HSE12 gives BaPbAl4Se4Te4 (space group C222) a theoretical E_gap of 2.79 eV.
OFR2 gives intermetallic Ag2CuSn (space group P4/mmm, #123) a theoretical E_gap of 0.00 eV.
MS2 predicts that the calcium indium silver telluride Ca2InAgTe4 (space group P2/m, #10) has a theoretical E_gap of 0.00 eV.
r²SCAN+D3(BJ) gives C24Cl16N2 (space group P21/c, #14) a theoretical E_gap of 1.53 eV.
HSE12s gives the tin selenide SnSe (space group P63/mmc, #194) (same cell size and shape as SnS) a theoretical E_gap of 0.00 eV. In experiments on unstrained SnSe (Pnma), the band gap is 0.9 eV (approximate).
PBEsol predicts that the vanadium germanide V5Ge3 (space group P63/mcm, #193) ((0001) biaxial strain, ε = -1.5%) has a theoretical E_gap of 0.00 eV. Measurements on unstrained V5Ge3 (I4/mcm) find a band gap of 0 eV (metallic, no gap).
HSE06 gives the barium nickel copper arsenide Ba2NiCuAs2 (space group P-6m2, #187) a theoretical E_gap of 0.00 eV.
HSE12s predicts that Ag2TeCl6 (space group R-3, #148) (R-3 chemical order, 33% hetero-pairs) (remark: doubtful: a label or description may not fit the structure that was computed) has a theoretical E_gap of 2.83 eV.
SCAN+rVV10 gives Bi6S2Te7 (space group C2/m, #12) ((100) biaxial strain, ε = -4.5%) a theoretical E_gap of 0.62 eV.
PBE0-1/3 predicts that the cesium lead bromide CsPbBr3 (space group R-3c, #167) has a theoretical E_gap of 3.73 eV.
HSE06 gives In2Ga2B4AsP7 (space group P1, #1) (P1 chemical order, 32% hetero-pairs) (remark: doubtful: a label or description may not fit the structure that was computed) a theoretical E_gap of 1.07 eV.
DD-PBE0 predicts that hexachlorobenzene (C6Cl6) has a theoretical E_gap of 5.77 eV.
mBEEF gives intermetallic Au3Cu7 (space group C2/m, #12) a theoretical E_gap of 0.00 eV.
GW (G0W0@r²SCAN) gives ordered Cd0.75Zn0.25S (space group R-3m, #166) (under 12 GPa pressure) a theoretical E_gap of 1.07 eV.
optB88-vdW predicts that HfTiZr2S8 (space group C2) has a theoretical E_gap of 0.48 eV.
LDA gives C10H12N2O8S2 (space group P-1, #2) a theoretical E_gap of 3.25 eV.
HSE06 predicts that the niobium sulfide Nb2S5 (space group Pnma, #62) has a theoretical E_gap of 1.48 eV.
HSE06 gives Ca4GeTeSe4 (space group I4/m) a theoretical E_gap of 1.82 eV.
HSE06 predicts that intermetallic SrAg2 (space group P6/mmm, #191) has a theoretical E_gap of 0.00 eV.
HSE06 gives the platinum sulfide Pt4S (space group P-421c, #114) a theoretical E_gap of 0.00 eV.
HSE06 gives Zr (space group Fm-3m, #225) a theoretical E_gap of 0.00 eV. In the lab, Zr (P63/mmc) shows a band gap of 0 eV (a metal, no gap).
mBJ predicts that antiperovskite Sr3SnO (shear strain of +4.5% between the [110] and [001] directions) (remark: doubtful: so small a gap may close between the k-points) has a theoretical E_gap of 0.09 eV.
HSE06 predicts that VCu3 (space group P63/mmc) (on the lattice of VPd3) has a theoretical E_gap of 0.00 eV.
evGW0@PBEsol predicts that ordered In0.4Al0.6P0.2As0.8 (space group Imm2, #44) has a theoretical E_gap of 1.85 eV.
HSE06+D3 predicts that B2S2O9 (space group C2, #5) (+1.5% (001) biaxial strain, out-of-plane dimension fixed) has a theoretical E_gap of 9.17 eV.
r2SCAN gives the scandium bismuth vanadium oxide ScBi3V2O9 (space group C2/m, #12) a theoretical E_gap of 0.00 eV.
HSE06 predicts that Pb5ZnS2Te4 (space group Cm) has a theoretical E_gap of 1.34 eV.
r²SCAN+rVV10 predicts that intermetallic HfPt7 (space group Fm-3m, #225) has a theoretical E_gap of 0.00 eV.
HSE06 gives the calcium cobalt silver silicide CaCoAgSi2 (space group I-4m2, #119) (same cell size and shape as CaCoCuSi2) a theoretical E_gap of 0.00 eV.
B1WC predicts that ordered Ba0.25Ca0.75GeO3 (space group Pm, #6) has a theoretical E_gap of 2.84 eV.
HSE06 predicts that the silver hafnium tungsten oxide Ag2HfWO6 (space group R3, #146) has a theoretical E_gap of 3.63 eV.
GFN1-xTB (tight binding) gives BN (space group P-6m2, #187) (uniaxially strained by +3% along [1-100]) a theoretical E_gap of 3.87 eV. In the lab, unstrained BN (P-6m2) shows an optical gap of 6.04 eV (deep-UV cryogenic micro-photoluminescence of the exciton).